HfRhGe2 (Pbam): theory against experiment

Volume: calculated: r2SCAN 16.2 Å³/atom | measured: 16.35 Å³/atom (diffraction)